Within r²SCAN, β-Si3N4 (P63/m) (remark: without LO-TO splitting) is found to have a highest-frequency Γ mode without LO–TO splitting of 1069 1/cm. Measurements on Si3N4 (P63/m) find a highest zone-centre phonon of 1047 cm⁻¹ (Raman).
rhombohedral LaPtCu2 (R3m) was studied in GGA-PBEsol, where its elastic tensor component C13 equals 65.68 GPa, its elastic tensor component C33 equals 145.3 GPa, its elastic tensor component C44 equals 26.29 GPa, its ν (Hill average) equals 0.342, its polycrystalline longitudinal sound velocity equals 3.755 km s⁻¹ and its transverse sound velocity v_t of the polycrystalline aggregate equals 1.840 km s⁻¹.